Simulation summary

HSE06+D3(BJ) run on C₄F₆ (#166) finished: theoretical band gap = 7.66 eV
DFT (PBEsol) run on kesterite ZnCu₂SiS₄ (#82) finished: theoretical band gap = 1.62 eV [experiment: ZnCu2SiS4 (orthorhombic, wurtzite-derived, Pmn21): band gap = 3.25 eV]
GW (G₀W₀@PBE) run on ordered Sc₀.₅Ga₀.₅N (#156), at 3 GPa finished: theoretical band gap = 3.19 eV
rev-vdW-DF2 run on In₂Pb₂S₃Po₂ (#164) finished: theoretical band gap = 0.00 eV
DFT-LDA run on BiInO₄ (#63) finished: theoretical band gap = 0.00 eV
r2SCAN meta-GGA run on Sc2Ni4AlSi3 (P-4m2) finished: theoretical band gap = 0.00 eV
r2SCAN meta-GGA run on SnAlCo₂ (#123), P4/mmm order with 33% unlike pairs finished: theoretical band gap = 0.00 eV
optPBE-vdW run on MnS₂ (#186), -2.4% biaxial strain in the (0001) plane finished: theoretical band gap = 0.00 eV [experiment: unstrained MnS2 (Pa-3): band gap = 2.0 eV (approximate value quoted from Zhou et al.)]